Calculated properties

Formula	Space group	expt.	Method	Result
Cs4NiO5	P-1, No. 2	-	r²SCAN+U	calculated density 4.55 g cm⁻³; E_hull (compound itself excluded from the hull) 42 meV atom⁻¹
α-PbO2-type SnO2	Pbcn, No. 60	SnO2 (P42/mnm): cohesive energy 1381.1 kJ/mol (atomisation enthalpy at 298 K); SnO2 (phase not stated): density 6950 kg/m³, or 6.95 g/cm³ (tetragonal)	DFT (PBE)	calculated density 6.76 g cm⁻³; E_hull (compound itself excluded from the hull) 18 meV atom⁻¹; energy of cohesion 4.73 eV per atom
vacancy-ordered double perovskite Rb2SnI6	P4/mnc, No. 128	Rb2SnI6 (Fm-3m): volume 43.36 Å³/atom (diffraction)	r2SCAN meta-GGA	volume per atom 44.0 Å3/atom
Ni2MnGe	Pmmn, No. 59	-	r2SCAN meta-GGA	volume per atom 12.0 Å3/atom